{"formula": "monoclinic thallium scandium oxide (Tl2Sc4O7)", "sg": "C2/m", "case": "(001) surface plane", "xc": "r2SCAN+rVV10", "VBM depth below vacuum [eV]": 5.31}
{"formula": "tetragonal intermetallic TaGa2Al", "sg": "P4/mmm", "xc": "r2SCAN meta-GGA", "magnetic moment [μB/atom]": 0.00}
{"formula": "monoclinic manganese silicide (Mn5Si)", "sg": "C2/m", "case": "(101) surface plane", "xc": "r2SCAN meta-GGA", "E_surf [J m-2]": 1.87}
{"formula": "trigonal WBTe3", "sg": "P-3m1", "xc": "r2SCAN+D4", "volumetric mass density [g cm⁻³]": 8.00, "energy relative to competing phases [meV/atom]": 165}
{"formula": "hexagonal intermetallic Y3Zr3AuBi2", "sg": "P-62m", "xc": "r2SCAN meta-GGA", "remark": "the magnetic order is undecided", "max. atomic moment [Bohr magnetons]": 0.25, "magnetization [T]": 0.00, "absolute spin polarisation at the Fermi level [%]": 0.00, "energy gain of the FM state over the most stable alternative spin configuration [meV per magnetic atom]": -3}
{"formula": "triclinic Ce3(PO4)4", "sg": "P-1", "xc": "r2SCAN+U", "K_0 [GPa]": 86}
{"formula": "triclinic sodium lithium lead chloride (NaLi6Pb8Cl24)", "sg": "P-1", "xc": "HSEsol", "calculated VBM–CBM gap [eV]": 1.91}
{"formula": "orthorhombic barium cadmium telluride (BaCd2Te3)", "sg": "Pmn21", "xc": "r2SCAN+rVV10", "K_0 [GPa]": 32}
{"formula": "orthorhombic CuZnSeCl", "sg": "Pmmn", "xc": "HSE06+D3", "calculated VBM–CBM gap [eV]": 1.26}
{"formula": "monoclinic gallium vanadate", "sg": "C2/m", "xc": "HSE06 hybrid DFT", "calculated VBM–CBM gap [eV]": 3.55}
{"formula": "orthorhombic YIn2SbO7", "sg": "Cmcm", "xc": "DD-r2SCANH with spin-orbit coupling", "calculated VBM–CBM gap [eV]": 4.36}
{"formula": "Li2GaRhTi2O8", "sg": "P212121", "xc": "r2SCAN meta-GGA", "shear elastic modulus [GPa]": 63, "E-modulus [GPa]": 165}
{"formula": "hexagonal titanium tantalum zinc carbide (TiTa2ZnC2)", "sg": "P63/mmc", "xc": "r2SCAN meta-GGA", "magnetic moment [μB/atom]": 0.00}
{"formula": "rhombohedral Sr6CaMg4O5N4", "sg": "R-3m", "xc": "r2SCAN meta-GGA", "volumetric mass density [g cm⁻³]": 4.30, "atomization energy per atom [eV per atom]": 4.60}
{"formula": "orthorhombic Cs12Ag5BiCuTa5Te20Se4(031) slab", "sg": "F222", "xc": "r2SCAN+rVV10", "E_surf [J m-2]": 0.20}
{"formula": "monoclinic ordered Zr0.5Ti0.5O2", "sg": "P2/c", "xc": "r2SCAN meta-GGA", "cell volume per atom [Å^3/atom]": 12.9}
{"formula": "orthorhombic strontium tungsten oxide (Sr2WO5)", "sg": "Pnma", "xc": "r2SCANh", "cell volume per atom [Å^3/atom]": 13.6}
{"formula": "trigonal silver mercury nickel fluoride (Ag2Hg2NiF18)", "sg": "P-3", "xc": "r2SCAN+rVV10", "K_0 [GPa]": 30}
{"formula": "Ca2Ga2O5", "sg": "Ima2", "xc": "r2SCAN meta-GGA", "magnetic moment [μB/atom]": 0.00}
{"formula": "cubic intermetallic Ru9Al7", "sg": "Pm-3m", "xc": "r2SCAN meta-GGA", "heat of formation [eV per atom]": -0.60}
{"formula": "tetragonal silver zinc gallium sulfide (AgZn2GaS4)", "sg": "I-42m", "case": "(102) surface plane", "xc": "the study of adsorption in HSE06 (starting from r2SCAN's structures)", "adsorption energy E_ads of O at the HSE06 level [eV]": 2.32, "adsorption energy E_ads of S at the HSE06 level [eV]": 0.81, "HSE06 adsorption energy of O relative to that of S [eV]": 1.51}
{"formula": "Zr3Sb", "sg": "Cmcm", "xc": "r2SCAN meta-GGA", "shear elastic modulus [GPa]": 31, "E-modulus [GPa]": 83}
{"formula": "hexagonal intermetallic FeIr3", "sg": "P63/mmc", "xc": "r2SCAN meta-GGA", "max. atomic moment [Bohr magnetons]": 3.18, "magnetization [T]": 0.00, "absolute spin polarisation at the Fermi level [%]": 0.00, "energy gain of the FM state over the most stable alternative spin configuration [meV per magnetic atom]": -60}
{"formula": "monoclinic ordered Hf0.2Ti0.8N", "sg": "C2/m", "measured": "Hf0.2Ti0.8N (alloy, Fm-3m): Young's modulus 447 GPa (film, Berkovich nanoindentation)", "xc": "r2SCAN meta-GGA", "shear elastic modulus [GPa]": 184, "E-modulus [GPa]": 452}